trigonal HgN2Si (P3m1, trigonal) was studied in PET-OMat-S (machine-learned potential), where its cell volume per atom equals 13 Å³/atom.
hexagonal SSeSn (P63mc, hexagonal) was studied in r2SCAN+D3(BJ), where its cell volume per atom equals 25 Å³/atom.
Experiment gives Co2FeIn (Fm-3m) a volume of 11.67 Å³/atom (diffraction). Within PET-OMat-S (machine-learned potential), Heusler Co2FeIn (Fm-3m, cubic) is found to have a cell volume per atom of 13 Å³/atom.
VWSi (P-62m) was studied in PET-OMat-S (machine-learned potential), where its cell volume per atom equals 14 Å³/atom.